compound	symmetry	case	expt.	method	remark	result
BaCa2O3	Immm	-	-	DD-r²SCANH	-	theoretical smallest direct gap 5.397 eV
ScAlTa2O8	Imm2	-	-	DFT-PBEsol	without LO-TO splitting	highest zone-center phonon frequency 850 cm-1
tetragonal Mo3B2	P4/mbm	-	-	DFT-PBEsol	-	density of states within about 0.2 eV of the Fermi level 0.486 states/eV per atom
YZn2SbO6	R3	-	-	DFT-PBEsol	-	shear modulus (Hill average) 62.07 GPa; Young's modulus (Hill average) 162.8 GPa; elastic constant C11 262.8 GPa; elastic constant C12 129.1 GPa; elastic constant C13 91.19 GPa
trigonal In2GaP3	P3m1	-2.25% biaxial strain in the (0001) plane, other dimensions held	-	QSGW	-	theoretical band gap 1.92 eV
trigonal LiIrTe2	P-3m1	-	-	PET-OMAD-S (machine-learned potential)	-	volume 21.0 Å³/atom
tetragonal HfTaSi	P4/nmm	-	-	TM	-	volume 17.5 Å³/atom
LaPdSi	P-6m2	-	-	DFT-PBEsol	-	volume 21.7 Å³/atom
trigonal B6Sb5P	P31m	+4.5% shear strain between [11-20] and [0001]	-	DFT (r2SCAN)	-	mean distance to the nearest neighbour 2.130 Å; shortest distance from P to its first shell of neighbours 1.978 Å; longest distance from P to its first shell of neighbours 2.005 Å
LuAlO3	P21/m	-	-	MACE-MPA-0 (machine-learned potential)	-	volume 13.0 Å³/atom
tetragonal K2HgTe2	I4/mmm	-	-	GW (G0W0@PBEsol)	-	theoretical smallest direct gap 3.016 eV; median energy of the optical transitions 6.043 eV
rhombohedral Cs2SnHgBr6	R-3	-	-	DFT (r2SCAN)	-	formation energy -1.38 eV/atom
orthorhombic CsRbLi4BiSb	Pmm2	at 2 GPa	-	DFT-PBEsol	-	theoretical band gap 0.71 eV
rhombohedral Hf2Cr3Pt	R-3m	-	-	MS2	doubtful: it includes the strain energy of another functional's geometry	formation energy -0.23 eV/atom
Mg2SiGeAs4	I-4	-	-	DFT-PBEsol	-	formation energy -0.26 eV/atom
hexagonal ordered ScTe0.5Se0.5	P-6m2	+3% uniaxial strain along [0001]	-	DFT-PBEsol	-	volume 22.2 Å³/atom
orthorhombic Ca2PdO4	Cmmm	-	-	HSE12s	-	theoretical band gap 3.26 eV
ReCrB2	Amm2	-	-	OFR2	-	volume 9.1 Å³/atom
orthorhombic ordered Ta0.5Nb0.5SbO5	Amm2	-	-	r²SCAN+D3(BJ)	-	formation energy -2.07 eV/atom
orthorhombic Pt2B	Pnnm	-	-	DFT (LDA)	-	density of states within about 0.2 eV of the Fermi level 0.237 states/eV per atom
tetragonal NbNiSi	P4/nmm	-	-	DFT-PBEsol	without LO-TO splitting	highest zone-center phonon frequency 410 cm-1
rhombohedral Ba2SiAl	R3m	on the lattice of Ba2GaAl	-	DFT-PBEsol	-	density of states within about 0.2 eV of the Fermi level 1.014 states/eV per atom; mean Fermi velocity 3.306 10⁵ m/s; Drude plasma energy (mean over directions) 3.227 eV; Drude plasma energy (in the basal plane) 3.689 eV; Drude plasma energy (along c) 2.007 eV; resistivity times mean free path, ρλ (mean over directions) 18.03 10⁻¹⁶ Ω m²
hexagonal AgCu2	P6_3/mmc	-	-	DFT-PBEsol	-	resistivity times mean free path, ρλ (along c) 8.325 10⁻¹⁶ Ω m²
monoclinic GaAl5P5As	Cm	+2% biaxial strain in the (001) plane	-	DFT-PBEsol	-	energy relative to the unstrained cell 8.847 meV/atom; mean in-plane stress, positive in tension 3.343 GPa
SrLuAuS3	Cmcm	-	-	DD-r²SCANH+SOC	-	theoretical smallest direct gap 2.953 eV
monoclinic RbTlCuAuI4	C2	-	-	hybrid DFT (HSE06)	-	theoretical band gap 3.71 eV
monoclinic Y5InN6	P2/m	-	-	DFT (r2SCAN)	-	hole mass (harmonic mean over directions) 0.459 m_e; highest zone-centre vibration of the computed cell 580.5 cm⁻¹
Na2TeO4	I4/mmm	-	Na2TeO4 (Pbcn): volume 13.22 Å³/atom (diffraction)	DFT-PBEsol	-	volume 13.1 Å³/atom
rhombohedral CaB2SnO6	R-3c	-	-	HISS+SOC	-	theoretical smallest direct gap 7.556 eV
monoclinic Ga2Se2S	Cm	-4.5% biaxial strain in the (100) plane, other dimensions held	-	PBE0+SOC	-	theoretical smallest direct gap 2.724 eV
NbTi3C4	Cmmm	-	-	SCAN+rVV10	-	formation energy -0.97 eV/atom
Ir6Ge2Si	P-6	-	-	HSEsol	-	density of states within about 0.2 eV of the Fermi level 0.528 states/eV per atom